Computed values

At the DFT (PBE) level, cubic RbO4I (space group F-43m, no. 216) shows a V/N of 25.6 Å3/atom. Measurements on RbO4I (I41/a) find a volume of 19.04 Å³/atom (diffraction).
According to rSCAN, tetragonal AlGa2N3 (space group I-4m2, no. 119) has a V/N of 11.0 Å3/atom.
At the PET-OMat-S (machine-learned potential) level, tetragonal FeMnV2 (space group P4/mmm, no. 123) shows a V/N of 11.8 Å3/atom.
At the r2SCAN meta-GGA level, rhombohedral GaAlO3 (space group R32, no. 155) shows a V/N of 9.2 Å3/atom.